First-principles data

We ran EAM (force field) on A15 AuTa3 (+0.5% biaxial strain in the (001) plane) and found that its lowest Γ-point phonon frequency excluding acoustic modes (imaginary reported as negative) is 64.46 1/cm.
We ran AM05 on AlSiY [Cmcm] and found that its mean atomic volume is 21 Å³ per atom. Experimentally, it has a volume of 19.57 Å³/atom (diffraction).
We ran MACE-MPA-0 (machine-learned potential) on NaKAuP [Ama2] and found that its formation energy is -0.5 eV per atom.
We ran r2SCAN on LiNaO4Pd3 [Imm2] and found that its formation energy is -1.0 eV per atom.
We ran r2SCAN on AlFe2Zr2 [Immm] (-3% uniaxial strain along [100]) and found that its lowest Γ-point phonon frequency excluding acoustic modes (imaginary reported as negative) is 131.1 1/cm.
We ran r2SCAN on Be3CdTe4 [Pmm2] and found that its density is 5.308 g cm⁻³, its average nearest-neighbour interatomic distance is 2.503 Å, its a-axis length is 4.119 Å, its b is 8.353 Å, its cell parameter along the c axis is 5.909 Å and its average nearest-neighbor distance at the 4-coordinate Be site is 2.480 Å.
We ran PBEsol on ordered Hg0.75Zn0.25Se [R3m] and found that its lowest Γ-point phonon frequency excluding acoustic modes (imaginary reported as negative) is 19.67 1/cm.
We ran r2SCAN on GeN4SiSr2 [I-4] and found that its lowest Γ-point phonon frequency excluding acoustic modes (imaginary reported as negative) is 131.5 1/cm, its orientationally averaged electronic relative permittivity ε_r,∞ is 4.982, its isotropically averaged refractive index n(λ → ∞) is 2.232 and its optical anisotropy Δn (n_e − n_o) is -0.087.
When CNNbRu [Amm2] is calculated with PET-OMat-S (machine-learned potential), the formation energy is -0.1 eV per atom.
We ran PBEsol on CuO6Sc3 [P-1] and found that its density is 4.556 g cm⁻³, its average nearest-neighbour interatomic distance is 1.951 Å, its a-axis length is 3.256 Å, its b is 5.129 Å, its cell parameter along the c axis is 6.577 Å and its average first-shell bond length around the Sc site is 2.151 Å.
When LiNa2Sb [F-43m] is calculated with PBEsol (remark: doubtful), the orientationally averaged electronic relative permittivity ε_r,∞ is 9.650 and the isotropically averaged refractive index n(λ → ∞) is 3.106.
We ran PBEsol on AlMoRh [Imm2] (on the lattice of MoRhCu) and found that its computed band gap E_g is 0.0 eV.
When Al3PdSr [I4mm] is calculated with LAK (remark: doubtful: it includes the strain energy of another functional's geometry), the formation energy is -0.5 eV per atom.
We ran r2SCAN on BiTi2 [I4/mmm] and found that its a-axis length is 4.148 Å, its cell parameter along the c axis is 14.27 Å, its density is 8.247 g cm⁻³ and its average nearest-neighbour interatomic distance is 2.924 Å.
We ran r2SCAN on Al3GaO12Sc4 [P-1] (remark: without LO-TO splitting) and found that its highest optical phonon frequency at Γ is 721 1/cm.
When CdCu2SSe3Sn [Cm] is calculated with HISS, the computed minimum direct band gap is 1.350 eV.
When MoNbSi6Ti [P2] is calculated with r2SCAN, the electron-phonon interaction constant lambda is 0.351 and the conduction-electron mean free path at 300 K is 8.048 nm.
When Ag3Se4Ta [P-43m] is calculated with AM05, the directionally averaged hole effective mass (harmonic mean) is 0.625 m_0.
We ran PBEsol+U on Ca2MnO6Zr [Fm-3m] (on the lattice of Sr2ZrMnO6) and found that its largest atomic spin magnetic moment is 2.971 Bohr magnetons.
When GeMn2SnSr2 [Imma] is calculated with optB88-vdW (remark: not the ground state), the magnetic moment per atom is 1.2 μB/atom.
When AuSSrTe2Y [Cmcm] is calculated with BLYP (remark: doubtful: it includes the strain energy of another functional's geometry), the formation energy is -1.3 eV per atom.
When K2OsO2Br2Cl2 [Fmmm] is calculated with LDA (remark: doubtful: the cell and its end members may not have kept one structure), the K2OsO2Cl4–K2OsO2Br4 mixing energy (I4/mmm endmembers as reference) is 0.540 meV per atom.
When In2Se4Zn [Fd-3m] is calculated with PET-OMat-S (machine-learned potential), the formation energy is -0.5 eV per atom.
When AlBGa2P4 [P3m1] (+1.5% biaxial strain in the (10-10) plane) is calculated with PBEsol, the lowest Γ-point phonon frequency excluding acoustic modes (imaginary reported as negative) is 68.97 1/cm.